Calculated properties

Compound; Space group; Case; Theory; Remark; Electronic permittivity; experimental value
Mg2Si; Fm-3m; -; r²SCAN; -; 12.4; electronic permittivity = 13.3 (300 K, quoted from Madelung's handbook)
rocksalt SrS; -; -; PBE0; -; 4.16; electronic permittivity = 4.4 (rock-salt)
Cs₂W₃O₁₂Te; P6₃, No. 173; -; LDA; -; 4.78; -
GdAlO3 perovskite; Pnma; -; revPBE; -; 4.49; -
BiSbTeSe2; R3m; -; RPBE; it relaxed far from the starting structure; 13.7; BiSbTeSe2 (alloy, R-3m): electronic permittivity = 35 (in the basal plane, infrared reflectance and interference fringes)
Ga₂SrO₄; P2₁/c, No. 14; -; PBEsol; -; 3.46; -
euclase (BeAlSiO₅H); -; -; LDA; -; 2.91; -
FeDyO₃ orthoferrite; -; -; revPBE; -; 10.3; -
CuCaP₂O₇; P2₁/c, No. 14; -; revPBE; -; 3.49; -
2H-SnS₂; P-3m1, No. 164; -; r²SCAN; -; 6.13; electronic permittivity = 5.7 (along c)
YAG (Al₅Y₃O₁₂); Ia-3d, No. 230; r2SCAN-optimized structure; r2SCAN with independent particles and HSE06's gap; -; 3.21; electronic permittivity = 3.5 (garnet)
BaCuB2O5; C2; on the r2SCAN structure; HSE06; on the structure from r²SCAN; 2.93; -
trigonal Se; -; -; B3LYP; it relaxed far from the starting structure; 4.18; electronic permittivity = 7.7 (trigonal, in the basal plane)
ordered Ba₀.₉Sr₀.₁TiO₃; P4, No. 75; -; revPBE; -; 5.53; -
SnCaSiO₅; C2/c, No. 15; -; PBE0; -; 3.08; -
Ta₂NiBa₃O₉; P-3m1, No. 164; -; revPBE; -; 5.30; -
chalcopyrite ZnSiAs₂; -; -; BLYP; -; 14.4; electronic permittivity = 10.308 (in the basal plane)
rocksalt RbF; -; -; r2SCANh; -; 2.01; electronic permittivity = 1.93 (293 K)
TbPO₄; I4₁/amd, No. 141; -; r²SCAN; -; 3.14; -
chalcopyrite CdSiAs₂; I-42d, No. 122; r2SCAN-optimized structure; HSE06; on the structure from r²SCAN; 10.6; electronic permittivity = 11.6 (in the basal plane)
PbO; P4/nmm, No. 129; -; LDA; -; 6.81; -
eulytite (Bi₄Si₃O₁₂); -; -; HSEsol; -; 3.77; -
Mo₁₀Ag₆O₃₃; P-1, No. 2; -; PBE0; it relaxed far from the starting structure; 3.91; -
sillenite Bi₁₂GeO₂₀; -; -; r2SCAN0; -; 5.04; -